Computed values

NaBiTi2O6 [P4mm], +1.5% biaxial strain in the (001) plane, other dimensions held / LDA (remark: without LO-TO splitting) / top optical phonon: 772 cm-1
1T-HfSe2 [No. 164], under biaxial strain of -3% in the (0001) plane / PET-MAD-S 1.6+D3(BJ) (machine-learned potential) (remark: without LO-TO splitting) / top optical phonon: 237 cm-1
LiH2N [Pccn] / PBE+D3(BJ) (remark: without LO-TO splitting) / top optical phonon: 3358 cm-1; vs experimental value: LiH2N (tetragonal lithium amide, I-4): highest zone-centre phonon = 3324 cm⁻¹ (powder, Raman microscopy)
Sr2ScAsO6 [No. 123] / PET-OMAD-S (machine-learned potential) (remark: without LO-TO splitting) / top optical phonon: 753 cm-1
hcp Al [P63/mmc] / PBEsol (remark: without LO-TO splitting) / top optical phonon: 308 cm-1
ordered InP0.5As0.25Sb0.25 [No. 115], at 6 gigapascals / PBE+D4 (remark: without LO-TO splitting) / top optical phonon: 338 cm-1
rhombohedral Al4C3, under biaxial strain of +3% in the (0001) plane / vdW-DF (remark: without LO-TO splitting) / top optical phonon: 840 cm-1; vs experimental value: Al4C3 (R-3m): highest zone-centre phonon = 864 cm⁻¹ (the highest of six Raman-active modes, at room temperature, by Raman spectroscopy, on a powder)
V2Te3 [R-3] / MACE-MPA-0 (machine-learned potential) (remark: without LO-TO splitting) / top optical phonon: 183 cm-1
CrSi2 [No. 181], under uniaxial strain of +1.2% in the [0001] direction / PBE (remark: without LO-TO splitting) / top optical phonon: 458 cm-1; vs experimental value: CrSi2 (P6222): highest zone-centre phonon = 456 cm⁻¹ (the highest Raman-active mode, at 295 K, by Raman spectroscopy, on a single crystal)
ScAlN2 [P4/mmm], -2% uniaxial strain along [100] / PBEsol (remark: without LO-TO splitting) / top optical phonon: 626 cm-1
ordered In1.5Al1.5N2P [No. 8] / PET-OMat-S (machine-learned potential) (remark: without LO-TO splitting) / top optical phonon: 706 cm-1
In5AlSb6 [No. 156], fixed Ga5AlSb6 cell / PBEsol (remark: without LO-TO splitting) / top optical phonon: 356 cm-1
ordered HgS0.5Se0.5 [No. 156], -3.6% (0001) biaxial strain, out-of-plane dimension fixed / PBEsol+D3(BJ) (remark: without LO-TO splitting) / top optical phonon: 305 cm-1
InF3 [No. 221], under biaxial strain of -3% in the (110) plane / MACE-MPA-0+D3(BJ) (machine-learned potential) (remark: without LO-TO splitting) / top optical phonon: 626 cm-1
NbP [No. 187], under biaxial strain of -1.5% in the (10-10) plane / optB88-vdW (remark: without LO-TO splitting) / top optical phonon: 372 cm-1; vs experimental value: unstrained NbP (non-centrosymmetric body-centred tetragonal (NbAs type), I41md): highest zone-centre phonon = 389.2 cm⁻¹ (single crystal, 300 K, polarized micro-Raman)
PbI2, free-standing 2D crystal, isotropic in-plane strain of +2% / PBE+D3(BJ) (remark: without LO-TO splitting) / top optical phonon: 120 cm-1
VMnFe4 [P63mc] / SevenNet-0 (machine-learned potential) (remark: without LO-TO splitting) / top optical phonon: 404 cm-1
Sc2LuAlO6 [No. 146] / PBE (remark: without LO-TO splitting) / top optical phonon: 632 cm-1
BaFe2HfO6 [No. 123] / MACE-MPA-0 (machine-learned potential) (remark: without LO-TO splitting) / top optical phonon: 640 cm-1
WMo [Cmmm], -0.75% biaxial strain in the (010) plane / EAM (force field) (remark: without LO-TO splitting) / top optical phonon: 275 cm-1
hcp Cu, +2.4% (11-20) biaxial strain, out-of-plane dimension fixed / PET-OMat-S (machine-learned potential) (remark: without LO-TO splitting) / top optical phonon: 213 cm-1
ordered In0.5Ga0.5Se [No. 186] / r²SCAN+rVV10 (remark: without LO-TO splitting) / top optical phonon: 270 cm-1
ordered Mg0.5Zn0.5O [No. 166], under uniaxial strain of -0.75% in the [0001] direction / r2SCAN (remark: without LO-TO splitting) / top optical phonon: 560 cm-1
K4P3Br3 [Cm] / PET-OMAD-S (machine-learned potential) (remark: without LO-TO splitting) / top optical phonon: 813 cm-1